| Compound | Symmetry | measured | Theory | Remark | Result |
|---|---|---|---|---|---|
| rhombohedral strontium zincate | No. 166 | SrZnO2 (Pnma): volume = 13.90 Å³/atom (diffraction) | DFT-r2SCAN | - | mean atomic volume 18.9 Å³ per atom |
| tetragonal Ta-V-Nb-Ru compound TaVNbRu | No. 99 | - | RPA@r²SCAN | - | formation energy from the elements -0.23 eV/atom |
| rhombohedral hafnium aluminum boride (Hf3Al5B) | No. 155 | - | DFT-PBEsol | doubtful: the cell and its end members may not have kept one structure | excess enthalpy over a mechanical mixture of P6/mmm HfB2 and P6/mmm HfAl2 254.4 meV per atom |
| rhombohedral MgZn3S2Te2 | No. 160 | - | PET-OMat-S (machine-learned potential) | - | mean atomic volume 25.7 Å³ per atom |
| trigonal Ge4S2Se5Te | No. 156 | - | HISS+SOC | - | calculated bandgap energy 0.00 eV |
| orthorhombic Au-Cu compound AuCu2 | No. 71 | - | DFT-r2SCAN | - | mean atomic volume 13.6 Å³ per atom |
| YCo2B2 | I4/mmm | - | DFT-r2SCAN | - | formation energy from the elements -0.55 eV/atom |
| Ti2V3Ni | R-3m | - | DFT (LDA) | - | N(E) within ~0.2 eV of EF 0.918 states/eV per atom |